{"compound": "trigonal Bi2O6Sr", "space_group": "P-31m, trigonal", "method": "r2SCAN+rVV10", "formation energy from the elements [eV atom⁻¹]": -1.55}
{"compound": "MgO", "space_group": "Fm-3m", "method": "B3LYP", "computed VBM–CBM gap [eV]": 6.91, "expt.": "band gap 7.8 eV (direct)"}
{"compound": "orthorhombic CaGa2O4", "space_group": "Pna21, orthorhombic", "method": "r2SCAN+D3", "low-frequency dielectric constant": 11.7, "expt.": "CaGa2O4 (phase not stated): static permittivity 10.6 (ceramic, microwave frequency, sintered at 1275 C)"}
{"compound": "α-MoNa2O4", "method": "optB88-vdW", "cell volume per atom [Å3/atom]": 13.5, "expt.": "volume 13.50 Å³/atom (298 K, diffraction)"}
{"compound": "rocksalt ClLi", "method": "PET-OMATPES (a learned potential that was trained on r2SCAN), at its own relaxed structure and not DFT's", "formation energy from the elements [eV atom⁻¹]": -2.08, "expt.": "formation enthalpy -408.3 kJ/mol (at 298 K)"}
{"compound": "double perovskite Ba2MgO6W", "space_group": "Fm-3m, cubic", "method": "r2SCAN+D3", "ε_∞": 4.24}
{"compound": "GdScS3", "space_group": "Pnma", "method": "rev-vdW-DF2", "remark": "in its own antiferromagnetic order", "magnetic moment per atom [Bohr magnetons per atom]": 0.00}
{"compound": "monoclinic Cl5Pb2Rb", "space_group": "P21/c, monoclinic", "method": "LAK", "cell parameter a [angstrom]": 9.074, "length of lattice vector b [angstrom]": 8.126, "c lattice constant [angstrom]": 12.739, "angle between the a and c axes [degrees]": 90.21}
{"compound": "ZnWO4", "space_group": "P2/c", "system": "on the r2SCAN structure", "method": "G0W0 from PBE", "computed VBM–CBM gap [eV]": 4.40}
{"compound": "blythite (Mn5O12Si3)", "method": "rVV10", "isotropic modulus of rigidity [GPa]": 49.6, "Young's modulus of a randomly oriented polycrystal [GPa]": 133, "ν (polycrystalline)": 0.342}
{"compound": "monoclinic Cs2Hg3I8", "space_group": "Cm, monoclinic", "method": "HSEsol", "computed min. direct gap [eV]": 2.67}
{"compound": "AlCTi2 MAX phase", "method": "optB86b-vdW", "bulk elastic modulus [GPa]": 142, "expt.": "bulk modulus 139.6 GPa (300 K, resonant ultrasound spectroscopy)"}
{"compound": "naquite (FeSi)", "system": "geometry: r2SCAN", "method": "HISS", "computed VBM–CBM gap [eV]": 0.00, "expt.": "band gap 0.06 eV (ε, B20)"}
{"compound": "L10 MnPt", "method": "MS2", "Mn spin moment [μ_B]": 3.85, "expt.": "ordered moment 4.3 μB (powder, for Mn, 295 K, neutron diffraction)"}
{"compound": "Nowotny–Juza CdLiP", "system": "geometry: r2SCAN", "method": "an optimally tuned hybrid with spin-orbit coupling", "computed VBM–CBM gap [eV]": 1.40, "expt.": "band gap 1.3 eV (half-Heusler)"}
{"compound": "cubic Ba4NaO12Sb3", "space_group": "Im-3m, cubic", "method": "DFT (r2SCAN)", "ε_∞": 3.98}
{"compound": "C", "space_group": "Fd-3m", "method": "DFT (LDA)", "highest Γ phonon frequency (with NAC) [cm-1]": 1323, "expt.": "zone-centre LO phonon 1335 cm⁻¹ (diamond)"}
{"compound": "pyrite-type NiSe2", "method": "r2SCAN+D3", "sound velocity, longitudinal [km/s]": 4.79, "transverse elastic wave velocity [km/s]": 2.95, "Debye temp. [K]": 371, "expt.": "Debye temperature 297 K (calorimetric, low-temperature limit)"}
{"compound": "B20 MnSi", "space_group": "P213", "method": "PBE+D3", "cell volume per atom [Å3/atom]": 11.2, "expt.": "volume 11.84 Å³/atom (diffraction)"}
{"compound": "2H-S2Sn", "space_group": "P-3m1, trigonal", "system": "geometry from r2SCAN plus rVV10 nonlocal correlation", "method": "r2SCAN+rVV10 with independent particles and HSE06's gap, at long wavelengths", "index of refraction": 2.64, "refractive index anisotropy (Δn)": 0.122, "expt.": "refractive index 2.16 (along c), size of the birefringence 0.69 (CdI2 type, single crystal, at 690 nm)"}
{"compound": "beta-K2O4S", "method": "vdW-DF2", "isotropic modulus of rigidity [GPa]": 16.8, "Young's modulus of a randomly oriented polycrystal [GPa]": 43.3, "ν (polycrystalline)": 0.286, "elastic stiffness c11 [GPa]": 64.6, "elastic stiffness c12 [GPa]": 21.6, "elastic stiffness c13 [GPa]": 20.4, "expt.": "shear modulus 17.4 GPa, Young's modulus 44.1 GPa, Poisson's ratio 0.27"}
{"compound": "orthorhombic ISSc", "space_group": "Pmmn, orthorhombic", "system": "geometry from r2SCAN plus rVV10 nonlocal correlation", "method": "HSE06 with spin-orbit coupling", "computed min. direct gap [eV]": 2.57}
{"compound": "red bronze KMo3O9", "space_group": "C2/m, monoclinic", "method": "r2SCAN+rVV10", "formation energy from the elements [eV atom⁻¹]": -2.19}
{"compound": "triclinic I5Nb", "space_group": "P-1, triclinic", "method": "DFT-PBEsol", "cell parameter a [angstrom]": 7.000, "length of lattice vector b [angstrom]": 7.522, "c lattice constant [angstrom]": 10.194, "α [degrees]": 108.93, "angle between the a and c axes [degrees]": 90.98, "unit cell angle ∠(a, b) [degrees]": 116.36, "expt.": "a = 7.591, b = 10.322, c = 6.977 Å (X-ray diffraction, on the paper's own axes)"}